compound	space group	case	functional	result	observed
Zn2GeO4	I-42m, no. 121	in the Zn2SiO4 lattice	r2SCAN meta-GGA	average nearest-neighbor distance 1.804 Å; ⟨dNN⟩ (Ge site, 4-fold coordination) 1.748 Å	-
ZnCd2BeTe4	R3m, no. 160	-	DFT-LDA	computed energy gap 0.84 eV	-
GaIn3Se4	Cmcm, no. 63	-	r2SCAN meta-GGA	mh* (harmonic average over directions) 0.447 m_0	-
alpha-Ti	P63/mmc	-	AM05	average volume per atom 16.7 Å3/atom	volume 17.64 Å³/atom (diffraction)
Hf2SnPtS8	P3m1	-	HSEsol	computed minimum direct band gap 2.197 eV	-
GdTaO4	P2/c	-2% biaxial strain in the (001) plane	GGA-PBEsol	longest Gd bond length in the first coordination shell 2.448 Å; strain component in the direction normal to (001) 1.502 %	-
BN	F-43m	-	DD-r²SCANH	computed energy gap 6.71 eV	band gap 6.4 eV (cubic)
BiSb3Te6	Pm, no. 6	-	r²SCAN+D3(BJ)	computed energy gap 0.40 eV	BiSb3Te6 (alloy, R-3m): band gap 0.17 eV (FTIR absorption edge)